According to PBEsol, Ag2CrS2F (space group P-3m1) (spins parallel) (remark: doubtful: the gap is so narrow that the bands may be crossed or inverted) has a theoretical Eg of 0.08 eV.

At the vdW-DF-cx level, CaRhIn (space group Pnma) shows a cell volume per atom of 21.5 Å³ per atom.

According to PBEsol, FePd2Ni (space group P2/m) (pressurized to 12 GPa) has a maximum distance from Pd to its first-shell neighbors of 2.629 Å and a volume change of -5.043 %.

According to HSE06, ordered Mg0.6Hg0.4Te (space group I-4m2) has a theoretical Eg of 1.40 eV.

According to HSE06, Mg2YSbO6 (space group R3) (+1.2% shear deformation between [0001] and [1-100]) (remark: doubtful) has a mh* (harmonic average over directions) of 3.333 m₀.

According to HSE06, Ba2RuZnO6 (space group Fm-3m) (remark: not the ground state) has a D(E) averaged from about 0.2 eV below to about 0.2 eV above EF of 0.443 states/eV per atom, a near-EF spin polarization of 100 % and a maximum local spin moment of 1.277 μ_B.

According to LDA, AuSnBi (space group R-3m) has a D(E) averaged from about 0.2 eV below to about 0.2 eV above EF of 0.410 states/eV per atom.

According to optPBE-vdW, Ba4Ta2O9 (space group P63/m) (at 8 GPa) has a cell volume per atom of 16.6 Å³ per atom. When Ba4Ta2O9 (P63/m) at ambient pressure is measured, the volume is 17.83 Å³/atom (diffraction).